First-principles data

Crystal; Space group; Case; Functional; Cell volume per atom [Å^3/atom]; measured
SrZrO₃ (strontium zirconium oxide); Cmcm; -; PET-OMAD-S (machine-learned potential); 13.7; SrZrO3 (Pnma): volume 13.79 Å³/atom (diffraction)
Ba₂SnO₄ (barium orthostannate); I4/mmm; -; vdW-DF; 17.9; volume 16.17 Å³/atom (diffraction)
Cl₂HMgNa; P2/m; -; PBEsol; 17.9; -
AlBiO₃; P6₃/mmc; -; SevenNet-l3i5 (machine-learned potential); 13.1; -
NbC; P63mc; -; PBEsol; 13.7; NbC (Fm-3m): volume 11.16 Å³/atom (diffraction)
rocksalt niobium mononitride; -; at 12 GPa; rVV10; 10.7; NbN (Fm-3m) at ambient pressure: volume 10.47 Å³/atom (diffraction)
HfIn₃N₄; Pm3̄m; -; GFN1-xTB (tight binding); 14.6; -
CaO₂Zn; Cmmm; -; r2SCAN; 15.2; -